| crystal | symmetry | case | method | result | expt. |
|---|---|---|---|---|---|
| Al1 Ga1 La2 O6 | R-3 | temperature: 300 | r²SCAN | lattice thermal conductivity along the c axis at 300 K (BTE, r2SCAN) 5.62 W/(m K) | - |
| ScAlO3 (scandium orthoaluminate) | R3m | temperature: 300, grain: 20 | r²SCAN | lattice thermal conductivity along the c axis at 300 K (BTE, r2SCAN) 18.62 W/(m K) | - |
| IrAsS | R3m | temperature: 300 | r2SCAN+D4 | lattice thermal conductivity along the c axis at 300 K (BTE, r2SCAN) 35.33 W/(m K) | - |
| Be8 Sn1 Te10 | P222_1 | temperature: 300 | r2SCAN+rVV10 | lattice thermal conductivity along the c axis at 300 K (BTE, r2SCAN) 6.59 W/(m K) | - |
| CdAs2 (cadmium diarsenide) | I4_122 | temperature: 300 | r²SCAN | lattice thermal conductivity along the c axis at 300 K (BTE, r2SCAN) 4.97 W/(m K) | - |
| AgInTe2 (silver indium ditelluride) | Pna2_1 | temperature: 300 | r2SCAN+rVV10 | lattice thermal conductivity along the c axis at 300 K (BTE, r2SCAN) 1.32 W/(m K) | AgInTe2 (chalcopyrite, I-42d): thermal conductivity = 1.55 W/(m K) |
| CuAlSi2As4 | I-4 | temperature: 300 | r²SCAN | lattice thermal conductivity along the c axis at 300 K (BTE, r2SCAN) 28.63 W/(m K) | - |
| As1 Cu1 Se1 Te1 | Pnma | temperature: 300 | r2SCAN+rVV10 | lattice thermal conductivity along the c axis at 300 K (BTE, r2SCAN) 0.84 W/(m K) | - |
| CdSb-type zinc monoarsenide | - | temperature: 300 | r²SCAN | lattice thermal conductivity along the c axis at 300 K (BTE, r2SCAN) 3.59 W/(m K) | thermal conductivity = 2 W/(m K) (295 K, total conductivity measured at 2-400 K) |
| Ge1 Ir1 Re1 Si2 | Pbcn | temperature: 300 | r²SCAN | lattice thermal conductivity along the c axis at 300 K (BTE, r2SCAN) 5.89 W/(m K) | - |
| Cs4 P2 Zn1 | R-3m | temperature: 300 | r²SCAN | lattice thermal conductivity along the c axis at 300 K (BTE, r2SCAN) 0.53 W/(m K) | - |
| Bi3 La1 Na6 | R-3m | temperature: 300 | r²SCAN | lattice thermal conductivity along the c axis at 300 K (BTE, r2SCAN) 0.55 W/(m K) | - |
| MoO3 | R3 | temperature: 300 | r²SCAN | lattice thermal conductivity along the c axis at 300 K (BTE, r2SCAN) 4.06 W/(m K) | - |
| GaAl3O6 | Cm | temperature: 300, grain: 20 | r²SCAN | lattice thermal conductivity along the c axis at 300 K (BTE, r2SCAN) 23.14 W/(m K) | - |
| NaErF4 (sodium erbium tetrafluoride) | P3 | temperature: 300 | r²SCAN | lattice thermal conductivity along the c axis at 300 K (BTE, r2SCAN) 2.61 W/(m K) | - |
| ordered Sn0.5Ge0.5Te | Cm | temperature: 300 | r²SCAN | lattice thermal conductivity along the c axis at 300 K (BTE, r2SCAN) 1.97 W/(m K) | - |
| zircon-type yttrium orthoarsenate | - | temperature: 300 | r²SCAN | lattice thermal conductivity along the c axis at 300 K (BTE, r2SCAN) 17.84 W/(m K); r2SCAN-calculated κ_ph/CLTE at T = 300 K 3.50 MW/m | - |
| wurtzite BeO | P63mc | temperature: 300 | r²SCAN | lattice thermal conductivity along the c axis at 300 K (BTE, r2SCAN) 373.05 W/(m K) | thermal conductivity = 370 W/(m K) (300 K) |
| Cd1 Mg2 Sb2 | P4_2/nmc | temperature: 300 | r2SCAN+rVV10 | lattice thermal conductivity along the c axis at 300 K (BTE, r2SCAN) 1.14 W/(m K) | - |
| La1 Nd1 O7 Zr2 | Imma | temperature: 300 | r²SCAN | lattice thermal conductivity along the c axis at 300 K (BTE, r2SCAN) 1.32 W/(m K) | - |
| Cd2 Hg1 Mg3 Sb12 | C2 | temperature: 300 | r2SCAN+rVV10 | lattice thermal conductivity along the c axis at 300 K (BTE, r2SCAN) 1.04 W/(m K) | - |
| Mg1 O4 Sc2 | Fd-3m | temperature: 300 | r²SCAN | lattice thermal conductivity along the c axis at 300 K (BTE, r2SCAN) 23.03 W/(m K) | - |
| ordered Cd0.5Zn0.5Sb | P2_1/c | temperature: 300 | r²SCAN | lattice thermal conductivity along the c axis at 300 K (BTE, r2SCAN) 1.23 W/(m K) | - |
| Nb1 S4 Tc1 | Pmma | temperature: 300 | r2SCAN+rVV10 | lattice thermal conductivity along the c axis at 300 K (BTE, r2SCAN) 68.10 W/(m K) | - |
| PaCoPb | F-43m | temperature: 300 | r²SCAN | lattice thermal conductivity along the c axis at 300 K (BTE, r2SCAN) 9.34 W/(m K) | - |
| Cu2 In2 S5 Zn1 | Cm | - | r²SCAN | lattice thermal conductivity along the c axis at 300 K (BTE, r2SCAN) 7.86 W/(m K) | - |
| Br4 Ca1 Zn1 | Pnma | temperature: 300 | r2SCAN+rVV10 | lattice thermal conductivity along the c axis at 300 K (BTE, r2SCAN) 0.58 W/(m K) | - |
| K2 S4 Se1 | C2/c | temperature: 300 | r²SCAN | lattice thermal conductivity along the c axis at 300 K (BTE, r2SCAN) 0.55 W/(m K) | - |
| Cu2 Hg1 S2 Si1 Te2 | C2 | - | r²SCAN | lattice thermal conductivity along the c axis at 300 K (BTE, r2SCAN) 1.59 W/(m K) | - |
| Au2 Ba1 Si1 Te4 | I222 | temperature: 300 | r2SCAN+rVV10 | lattice thermal conductivity along the c axis at 300 K (BTE, r2SCAN) 0.53 W/(m K) | - |
| PbTiTeO6 | Pna21 | temperature: 300 | r²SCAN | lattice thermal conductivity along the c axis at 300 K (BTE, r2SCAN) 3.71 W/(m K) | - |
| Au1 Cu1 Si1 Te4 Zn1 | I-4 | temperature: 300 | r2SCAN+rVV10 | lattice thermal conductivity along the c axis at 300 K (BTE, r2SCAN) 0.80 W/(m K) | - |